| compound | symmetry | system | method | cell volume per atom [Å^3/atom] | observed |
|---|---|---|---|---|---|
| ScTi4N5 | Immm | - | r2SCAN meta-GGA | 10 | - |
| Mn5Co2 | C2/m | - | r2SCAN meta-GGA | 13 | - |
| BeAlSiO4(OH) | P21/c | - | r²SCAN+rVV10 | 9 | volume = 8.67 Å³/atom (diffraction) |
| Sc2Fe3Si | P63/mmc | - | r2SCAN meta-GGA | 14 | - |
| Ca7Ge3N2 | Cmmm | - | r2SCAN meta-GGA | 22 | - |
| NiGe(BO3)2 | R-3 | - | r²SCAN+U | 9 | - |
| Li(NH3)BH4 (lithium borohydride monoammoniate) | Pnma | - | r²SCAN+rVV10 | 9 | - |
| CdO (cadmium(II) oxide) | Fm-3m | - | HSE06 hybrid DFT | 13 | volume = 12.94 Å³/atom (diffraction) |
| FeTi3S6 | P-31c | - | r2SCAN meta-GGA | 18 | - |
| D019 Fe3Ge | P63/mmc | - | r2SCAN meta-GGA | 12 | volume = 12.21 Å³/atom (diffraction) |
| C4H2O3Cl2 | P-1 | - | r²SCAN+rVV10 | 13 | - |
| Zr2CN | R-3m | - | r2SCAN meta-GGA | 13 | - |
| CaBeP | P63/mmc | - | r2SCAN meta-GGA | 17 | - |
| ScO(OH) | Pmn21 | - | r²SCAN+rVV10 | 9 | - |
| In4GeSb2Te | I-42m | - | GGA-PBEsol | 33 | - |
| MnCoB | Fmmm | - | r2SCAN meta-GGA | 9 | - |
| GdCuO3 | R-3c | - | r²SCAN+U | 11 | - |
| NbNiAs | Pnma | - | r2SCAN meta-GGA | 14 | - |
| Sc2Fe | I4/mmm | - | r2SCAN meta-GGA | 19 | - |
| Mo3Mn3B8 | Pmm2 | - | r2SCAN meta-GGA | 9 | - |
| Fe9Ti7O24 | P1 | - | r²SCAN+U | 11 | - |
| Cs2KMg2F7 | I4/mmm | - | r2SCAN meta-GGA | 16 | - |
| AgVO2(TeO3) | Pbcm | - | r²SCAN+U | 14 | - |
| rocksalt lanthanum antimonide | Fm-3m | nonmagnetic calculation | r2SCAN meta-GGA | 35 | LaSb (Fm-3m): volume = 34.35 Å³/atom (diffraction) |
| ordered In0.25Al0.75Sb | P-43m | - | r²SCAN+rVV10 | 30 | - |
| AgVO2(SeO3) | Pbcm | - | r²SCAN+U | 14 | - |
| L12 MnPd3 | Pm-3m | - | r2SCAN meta-GGA | 15 | MnPd3 (I4/mmm): volume = 14.83 Å³/atom (diffraction) |
| CaGeTe2 | R-3m | - | r2SCAN meta-GGA | 30 | - |
| Ba3Ag4As4 | Immm | - | r2SCAN meta-GGA | 25 | - |
| HfTi2O6 | C2/m | - | r²SCAN+U | 12 | - |
| NiTeO3 | Pnma | - | r²SCAN+U | 12 | - |
| RbCr4O8 | I4/m | - | r²SCAN+U | 11 | RbCr4O8 (C2/m): volume = 11.02 Å³/atom (diffraction) |